First-principles data

Within PBEsol, intermetallic Li₆ZnGa₂ (space group #12) is found to have an energy of formation of -0.16 eV/atom. Within PET-MAD-S 1.6 (machine-learned potential), La substituting for Ba (LaBa) in trigonal BaSi₂ (1 in every 9 substituted) is found to have a substitution energy of -0.19 eV. A neutral missing Ti atom (VTi) in TiIrO₄ (titanium iridium oxide) (space group #65) (pure-element reservoirs, 24-atom supercell) was studied in PW91 (remark: doubtful: it includes the strain energy of another functional's geometry), where its defect formation energy equals 9.54 eV. Within PBEsol, intermetallic LaAg₂ (space group #74) is found to have an energy of formation of -0.28 eV/atom. Within PBEsol, a (001)-oriented surface of B20 NiSi (film thickness 6.7 Å) is found to have a surface energy of 1.12 J/m2. A neutral missing Zr atom (VZr) (site 2 of 3) in Zr₁₀Al₆O (zirconium aluminum oxide) (space group #162) (pure-element reservoirs, 34-atom supercell) was studied in PBE, where its defect formation energy equals 2.51 eV. Sn substituting for In (SnIn) in InF₃ (indium fluoride) (space group #167) (12.5% Sn-doped) was studied in r2SCAN, where its lattice constant a equals 5.328 Å, its lattice constant c equals 14.65 Å, its mean distance from the doped site to its 6 nearest neighbours equals 2.073 Å and its change in volume per atom equals 1.520 %. Within r2SCAN, AlAsGaP (space group #8) is found to have a calculated band gap of 1.80 eV. Within r2SCAN, B substituting for Si (BSi) (site 1 of 3) in N₈Si₃Sn₃ (space group #6) (1 in every 6 substituted) is found to have a lattice constant a of 8.141 Å, a lattice constant b of 3.107 Å, a lattice constant c of 8.115 Å, a mean distance from the doped site to its 4 nearest neighbours of 1.635 Å and a change in volume per atom of -2.594 %. Within LDA, SrPd₂Ge₂ (strontium palladium germanide) (space group #139) is found to have a density of states within about 0.4 eV of the Fermi level of 0.546 states/eV per atom. Within PBE, a (10-10)-oriented surface of anti-CdI2-type OTi₂ (space group #164) (film thickness 10.3 Å) is found to have a surface energy of 2.61 J/m2. A (11-20)-oriented surface of intermetallic Cu₂SnBi (space group #187) (film thickness 8.5 Å) was studied in MS2, where its calculated band gap equals 0.00 eV. K4PbO4 (space group P-1) was studied in PBEsol, where its volume equals 20.7 Å³/atom. Measurements on it find a volume of 20.79 Å³/atom (diffraction). Y₂CaSe₄ (yttrium calcium selenide) (space group #227) was studied in PBEsol, where its volume equals 29.8 Å³/atom. Cd₂SSe (space group #123) was studied in PBEsol, where its lattice constant a equals 3.905 Å, its lattice constant c equals 5.529 Å, its density equals 6.613 g/cm³, its mean distance to the nearest neighbour equals 2.762 Å and its shortest distance between two atoms equals 2.762 Å. Within PBE, InAlO3 (space group Cm) is found to have an energy of formation of -2.12 eV/atom. The (11-20) surface of Hf2TiCN2 (space group P3m1) (9.5 Å film) was studied in r2SCAN, where its mean distance to the nearest neighbour equals 2.131 Å, its distance between the film's outermost nuclei equals 7.923 Å and its shortest distance between two atoms equals 2.043 Å. A (100)-oriented surface of orthorhombic GeNi (film thickness 5.2 Å) was studied in LDA, where its surface energy equals 1.98 J/m2. The (100) surface of α-KHF2 (space group I4/mcm) (14.0 Å film) was studied in r2SCAN, where its calculated band gap equals 7.82 eV. Within PBEsol+D3, Br substituting for Se (BrSe) in Li₃PS₃Se (space group #8) (1 in every 8 substituted) (remark: doubtful: it includes the strain energy of another functional's geometry) is found to have a substitution energy of -0.25 eV. Within SevenNet-l3i5 (machine-learned potential), a (100)-oriented surface of HfO₂ (hafnium oxide) (space group #137) (film thickness 8.9 Å) is found to have a surface energy of 1.40 J/m2. Pd₃IrPt₂Ge₃ (palladium iridium platinum germanide) (space group #6) was studied in PET-OMat-S (machine-learned potential), where its bulk modulus equals 170 GPa. A (110)-oriented surface of ClCsFRb (space group #99) (film thickness 9.5 Å) was studied in HSE03, where its ionization energy equals 6.66 eV. Within PBE, a (010)-oriented surface of RuIrGe₂ (ruthenium iridium germanide) (space group #31) (film thickness 17.6 Å) is found to have a calculated band gap of 0.00 eV.